DFT results

Calculations on Sr2Mn2OSe2F2 (I4/mmm) with r2SCAN shifted to the HSE06 gap yield a long-wavelength index of refraction of 2.13, an ε∞ of 4.53, a refractive index at a wavelength of 589 nm of 2.21, a static electronic birefringence of 0.092, a Δn at 589 nm of 0.123 and an Abbe number (νd) of 17.
With r2SCAN shifted to the HSE06 gap, we obtain for Sr3Sc2Si3O12 (No. 230) a long-wavelength index of refraction of 1.77, an ε∞ of 3.14, a refractive index at a wavelength of 589 nm of 1.79, an Abbe number (νd) of 56, a direct absorption edge (α = 1 μm⁻¹) of 6.11 eV and a calculated offset of the absorption onset above the band gap of 0.60 eV.
With r2SCAN+rVV10 shifted to the HSE06 gap, we obtain for C12H12Cl6Cu2Zr (P21/m) a long-wavelength index of refraction of 1.90, an ε∞ of 3.60, a refractive index at a wavelength of 589 nm of 1.98, a static electronic birefringence of 0.061, a Δn at 589 nm of 0.103 and an Abbe number (νd) of 13.
With r2SCAN+U+rVV10 shifted to the HSE06 gap, we obtain for LiTlMnBr6 (No. 149) a long-wavelength index of refraction of 2.40, an ε∞ of 5.76, a refractive index at a wavelength of 589 nm of 2.43, a static electronic birefringence of 0.024, a Δn at 589 nm of 0.363 and a direct absorption edge (α = 1 μm⁻¹) of 1.32 eV.
With r2SCAN+rVV10 shifted to the HSE06 gap, we obtain for K2BaCdAs2 (No. 26) a long-wavelength index of refraction of 2.96, an ε∞ of 8.78, a refractive index at a wavelength of 589 nm of 3.49, a static electronic birefringence of 0.149, a Δn at 589 nm of 0.398 and a direct absorption edge (α = 1 μm⁻¹) of 0.91 eV.
With r2SCAN shifted to the HSE06 gap, we obtain for K4GdNp3O12 (No. 229) a long-wavelength index of refraction of 2.06, an ε∞ of 4.24, a refractive index at a wavelength of 589 nm of 2.15, a direct absorption edge (α = 1 μm⁻¹) of 2.70 eV, a calculated offset of the absorption onset above the band gap of 0.05 eV and a direct absorption edge (α = 10 μm⁻¹) of 3.02 eV.
With r2SCAN shifted to the HSE06 gap, we obtain for Li2Tl3NpS6 (C2/m) a long-wavelength index of refraction of 2.97, an ε∞ of 8.83, a refractive index at a wavelength of 589 nm of 3.69, a static electronic birefringence of 0.388, a Δn at 589 nm of 0.683 and a direct absorption edge (α = 1 μm⁻¹) of 1.82 eV.
Calculations on Sr2ScO3I (No. 129) with r2SCAN shifted to the HSE06 gap with spin–orbit coupling yield a long-wavelength index of refraction of 1.96, an ε∞ of 3.86, a refractive index at a wavelength of 589 nm of 2.01, a static electronic birefringence of 0.024, a Δn at 589 nm of 0.027 and an Abbe number (νd) of 31.
With r2SCAN+rVV10 shifted to the HSE06 gap, we obtain for ordered Cs0.5Rb1.5InBr3 (No. 12) a long-wavelength index of refraction of 1.82, an ε∞ of 3.31, a refractive index at a wavelength of 589 nm of 1.88, a static electronic birefringence of 0.006, a Δn at 589 nm of 0.006 and an Abbe number (νd) of 18.
With r2SCAN shifted to the HSE06 gap, we obtain for stishovite (silicon(IV) oxide) (No. 136) a long-wavelength index of refraction of 1.76, an ε∞ of 3.09, a refractive index at a wavelength of 589 nm of 1.77, a static electronic birefringence of 0.050, a Δn at 589 nm of 0.051 and an Abbe number (νd) of 110. Experimentally, SiO2 (P42/mnm) has a refractive index of 1.799 (stishovite, at 589 nm, single value) and a size of the birefringence of 0.027 (stishovite, at 589 nm). Experimentally, SiO2 (α-quartz, P3121) has an electronic permittivity of 2.4.
Calculations on Mn3Fe2O8 (Pmn21) with r2SCAN+U shifted to the HSE06 gap yield a long-wavelength index of refraction of 3.18, an ε∞ of 10.1, a refractive index at a wavelength of 589 nm of 2.13, a static electronic birefringence of 0.890, a Δn at 589 nm of 0.894 and a direct absorption edge (α = 1 μm⁻¹) of 0.62 eV.
With r2SCAN+rVV10 shifted to the HSE06 gap, we obtain for K2Y2SnS6 (No. 12) a long-wavelength index of refraction of 2.22, an ε∞ of 4.92, a refractive index at a wavelength of 589 nm of 2.37, a static electronic birefringence of 0.172, a Δn at 589 nm of 0.266 and a direct absorption edge (α = 1 μm⁻¹) of 2.72 eV.
Calculations on Tl2PbCl2F2 (No. 139) with r2SCAN shifted to the HSE06 gap with spin–orbit coupling yield a long-wavelength index of refraction of 2.06, an ε∞ of 4.24, a refractive index at a wavelength of 589 nm of 2.16, a static electronic birefringence of 0.170, a Δn at 589 nm of 0.205 and an Abbe number (νd) of 13.
With r2SCAN shifted to the HSE06 gap, we obtain for PbTiO3 (R-3c) a long-wavelength index of refraction of 2.61, an ε∞ of 6.82, a refractive index at a wavelength of 589 nm of 2.76, a static electronic birefringence of 0.006, a Δn at 589 nm of 0.008 and a direct absorption edge (α = 1 μm⁻¹) of 3.31 eV. Experiment gives PbTiO3 (P4mm) a refractive index of 2.668 (ceramic, at 633 nm, 300 K, ellipsometry) and an electronic permittivity of 6.25.
Calculations on C11H7BF9N3 (No. 4) with r2SCAN+rVV10 shifted to the HSE06 gap yield a long-wavelength index of refraction of 1.61, an ε∞ of 2.58, a refractive index at a wavelength of 589 nm of 1.63, a static electronic birefringence of 0.237, a Δn at 589 nm of 0.265 and an Abbe number (νd) of 31.
Calculations on KTl4F5 (No. 87) with r2SCAN shifted to the HSE06 gap yield a long-wavelength index of refraction of 1.94, an ε∞ of 3.75, a refractive index at a wavelength of 589 nm of 2.01, a static electronic birefringence of 0.017, a Δn at 589 nm of 0.017 and an Abbe number (νd) of 17.
With r2SCAN shifted to the HSE06 gap, we obtain for LiSrTa2O6(OH) (No. 40) a long-wavelength index of refraction of 1.97, an ε∞ of 3.88, a refractive index at a wavelength of 589 nm of 2.01, a static electronic birefringence of 0.019, a Δn at 589 nm of 0.027 and an Abbe number (νd) of 31.
With r2SCAN+U+rVV10 shifted to the HSE06 gap, we obtain for K2Co(CO3)2·4H2O (No. 14) a long-wavelength index of refraction of 1.56, an ε∞ of 2.42, a refractive index at a wavelength of 589 nm of 1.57, a static electronic birefringence of 0.059, a Δn at 589 nm of 0.062 and an Abbe number (νd) of 65.
Calculations on BiZnO2I (No. 11) with r2SCAN+rVV10 shifted to the HSE06 gap yield a long-wavelength index of refraction of 2.25, an ε∞ of 5.06, a refractive index at a wavelength of 589 nm of 2.35, a static electronic birefringence of 0.138, a Δn at 589 nm of 0.161 and an Abbe number (νd) of 17.
Calculations on Ba3Mn2ZrO9 (No. 194) with r2SCAN+U shifted to the HSE06 gap yield a long-wavelength index of refraction of 2.21, an ε∞ of 4.86, a refractive index at a wavelength of 589 nm of 2.29, a static electronic birefringence of 0.067, a Δn at 589 nm of 0.082 and an Abbe number (νd) of 20.
With r2SCAN+rVV10 shifted to the HSE06 gap, we obtain for CsNa2Sb (No. 59) a long-wavelength index of refraction of 2.60, an ε∞ of 6.74, a refractive index at a wavelength of 589 nm of 3.22, a static electronic birefringence of 0.126, a Δn at 589 nm of 0.395 and a direct absorption edge (α = 1 μm⁻¹) of 1.27 eV.
Calculations on Mg2Nb2O7 (No. 12) with r2SCAN shifted to the HSE06 gap yield a long-wavelength index of refraction of 1.90, an ε∞ of 3.59, a refractive index at a wavelength of 589 nm of 1.93, a static electronic birefringence of 0.076, a Δn at 589 nm of 0.082 and an Abbe number (νd) of 35.
Calculations on Pb2ThF8 (C2/m) with r2SCAN+rVV10 shifted to the HSE06 gap yield a long-wavelength index of refraction of 1.76, an ε∞ of 3.10, a refractive index at a wavelength of 589 nm of 1.78, a static electronic birefringence of 0.022, a Δn at 589 nm of 0.023 and an Abbe number (νd) of 50.
With r2SCAN+U shifted to the HSE06 gap, we obtain for NiCoGaO4 (No. 91) a long-wavelength index of refraction of 2.16, an ε∞ of 4.68, a refractive index at a wavelength of 589 nm of 2.25, a static electronic birefringence of 0.001, a Δn at 589 nm of 0.001 and an Abbe number (νd) of 18.